First-principles data

| Formula | Space group | Case | Functional | Remark | Result | experimental value |
|---|---|---|---|---|---|---|
| Ruddlesden-Popper phase Sr3Zr2O7 | - | (001) film at +2% biaxial strain, space group Cmc21, the ideal Ruddlesden-Popper cell's axes a ≤ b | GGA-PBEsol | not checked against measurements | lattice constant a 4.185 Å; lattice constant b 4.185 Å; lattice constant c 20.411 Å; volume per formula unit 178.74 Å³; mean bond angle at the anions that join octahedra 158.2 degrees | - |
| wurtzite GaN containing 33.3 at.% erbium relative to total cations | - | cell and ions relaxed to zero stress, single Ga32Er16N48 SQS cell | HSE | not checked against measurements | lattice constant a 3.394 Å; lattice constant c 5.304 Å | - |
| zinc-blende Al0.75Sc0.25N doped with 6.25% Ca on the cation sublattice and compensated by 2.08% vacancies on the N sublattice | - | cell and ions relaxed to zero stress, single Al33Sc12Ca3N47 SQS cell | r2SCAN+rVV10 | not checked against measurements | lattice constant a 4.535 Å | - |
| cation–anion codoped Pca2₁ ZrO2 (Sc on 12.5% of cation sites, F on 6.25% of anion sites) | - | cell and ions relaxed to zero stress, single Zr28Sc4O60F4 SQS cell | GGA-PBEsol | not checked against measurements | lattice constant a 5.249 Å; lattice constant b 5.046 Å; lattice constant c 5.079 Å | - |
| CaTiO3 perovskite (2 Al_Ti + 1 O vacancy per 8 f.u.) | - | zero-stress geometry in P1, lowest-energy atomic arrangement found, axes chosen so that a_pc ≤ b_pc ≤ c_pc | r2SCAN+rVV10 | not checked against measurements | lattice constant a 3.769 Å; lattice constant b 3.778 Å; lattice constant c 3.805 Å; volume per formula unit 54.17 Å³; mean bond angle at the anions that join octahedra 156.1 degrees; largest deviation of a cell angle from 90° 0.4 degrees | - |
| gallium- and lutetium-codoped wurtzite AlN, with 12.5% and 12.5% of cation sites occupied, respectively | - | cell and ions relaxed to zero stress, single Al36Ga6Lu6N48 SQS cell | HSE | not checked against measurements | lattice constant a 3.193 Å; lattice constant c 5.069 Å | - |
| Pca2₁ ZrO2 with 6.25% La on cation sites, compensated by vacancies on 1.56% of O sites | - | (111)-oriented film at -2% biaxial strain, single Zr30La2O63 special quasirandom structure | r2SCAN+rVV10 | not checked against measurements | lattice constant a 5.254 Å; lattice constant b 5.062 Å; lattice constant c 5.116 Å | - |
| aluminium oxide (Al2O3) | R-3c, rhombohedral | rhombohedral, corundum-structured | GGA-PBEsol | - | lattice constant a 4.775 Å; lattice constant c 13.016 Å | a = 4.75, c = 12.96 Å (corundum) |
| wurtzite GaN in which Be replaces 12.5% of the cations and 4.17% of the N sites are left vacant for charge compensation | - | cell and ions relaxed to zero stress, single Ga42Be6N46 SQS cell | HSE | not checked against measurements | lattice constant a 3.159 Å; lattice constant c 5.132 Å | - |
| ScAg2In | Fm-3m | - | r²SCAN | - | lattice constant a 6.740 Å | a = 6.72 Å |
| K2Mg5Sn3 | I4/mmm | - | r²SCAN | - | lattice constant a 4.975 Å; lattice constant c 23.325 Å | - |
| wurtzite AlN with Si on 6.25% of the cation sites and compensating vacancies on 2.08% of the cation sites | - | (0001) film at -3% biaxial strain, one quasi-random Al44Si3N48 cell | r²SCAN | not checked against measurements | lattice constant a 3.005 Å; lattice constant c 5.048 Å | - |